First-principles data

* AuCu3-type YSn₃: PBEsol (remark: doubtful) Fermi velocity averaged over the Fermi surface 7.391 10⁵ m/s
* TaNbAsP (space group Imm2), -0.75% biaxial strain in the (001) plane: PBE Fermi velocity averaged over the Fermi surface 3.272 10⁵ m/s, strain energy 2.129 meV per atom, mean in-plane stress (negative in compression) -2.571 GPa
* HgSiNP (space group P-6m2): rev-vdW-DF2 (remark: doubtful) Fermi velocity averaged over the Fermi surface 3.332 10⁵ m/s
* nickel (Ni) (space group I4/mmm), under 2 GPa pressure: LDA Fermi velocity averaged over the Fermi surface 3.216 10⁵ m/s, maximum spin magnetic moment on a single atom 0.601 μ_B [experimental value: Ni (Fm-3m) at ambient pressure: ordered moment 0.62 μB (for Ni, neutron scattering)]
* Heusler FeCo₂Ge: LDA Fermi velocity averaged over the Fermi surface 2.699 10⁵ m/s, maximum spin magnetic moment on a single atom 2.873 μ_B
* HfZrN2 (space group P-6m2): PBEsol (remark: doubtful) Fermi velocity averaged over the Fermi surface 4.800 10⁵ m/s
* bismuth (Bi) (space group Fm3̄m): PBEsol+SOC Fermi velocity averaged over the Fermi surface 11.69 10⁵ m/s
* zinc tin sulfide ZnSnS₂ (space group P4mm), under 1 GPa pressure: LDA Fermi velocity averaged over the Fermi surface 5.389 10⁵ m/s
* Li-Rh compound LiRh (space group P6̄m2), at the lattice parameters of LiPt: PBE (remark: doubtful) Fermi velocity averaged over the Fermi surface 3.108 10⁵ m/s, Drude ħω_p (c-axis component) 0.853 eV, ρλ along the c-axis 299.1 10⁻¹⁶ Ω m²
* B2 lead selenide: LDA Fermi velocity averaged over the Fermi surface 4.767 10⁵ m/s
* gold (Au) (space group Im3̄m): r2SCAN+rVV10 Fermi velocity averaged over the Fermi surface 14.70 10⁵ m/s, C11 153.8 GPa, C12 163.3 GPa, C44 60.73 GPa
* Ir-Al compound IrAl₃ (space group R3̄m), under uniaxial strain of -0.8% in the [11̄00] direction: vdW-DF-cx (remark: doubtful) Fermi velocity averaged over the Fermi surface 6.306 10⁵ m/s
* L12 PtCu₃: vdW-DF-cx (remark: doubtful) Fermi velocity averaged over the Fermi surface 6.283 10⁵ m/s
* InAlNSb (space group P3m1): PBEsol (remark: doubtful) Fermi velocity averaged over the Fermi surface 4.357 10⁵ m/s
* α-titanium (space group P6₃/mmc), under uniaxial strain of +1.5% in the [11̄00] direction, other dimensions fixed: PBE (remark: doubtful) Fermi velocity averaged over the Fermi surface 2.509 10⁵ m/s
* molybdenum cobalt silicide MoCoSi (space group F4̄3m): optB88-vdW Fermi velocity averaged over the Fermi surface 1.679 10⁵ m/s